| formula | symmetry | system | method | remark | result | experimental value |
|---|---|---|---|---|---|---|
| WTa2N3 | #189 | - | MACE-MPA-0 (machine-learned potential) | - | formation energy -0.79 eV per atom | - |
| InAl2As3 | P3m1 | - | HSE06@PBE | - | computed smallest direct gap 1.579 eV | - |
| MoSiC2 | #115 | - | PBEsol | - | formation energy 0.42 eV per atom | - |
| TaC | #189 | - | LDA | doubtful: it includes the strain energy of another functional's geometry | formation energy -0.14 eV per atom | TaC (Fm-3m): formation enthalpy = -35 kcal/mol (298 K) |
| PdTe2 | P-3m1 | -4.5% uniaxial strain along [11-20] | PBEsol | - | electron-phonon coupling strength λ 0.488; mean free path le of conduction electrons at 300 K 8.232 nm | unstrained PdTe2 (P-3m1): electron–phonon coupling constant = 0.59 (polycrystal, by McMillan's formula, McMillan formula with mu* = 0.13) |
| L10 AuCu | P4/mmm | - | LDA | - | ρ0λ within the basal plane 7.979 10⁻¹⁶ Ω m²; product of resistivity and electron mean free path along the c direction 8.817 10⁻¹⁶ Ω m² | - |
| B2 AlRu | - | - | WC | - | mean atomic volume 13.4 Å³/atom | volume = 13.39 Å³/atom (diffraction) |
| AlBNP | #160 | - | HSE06@PBE | - | computed bandgap energy 1.54 eV | - |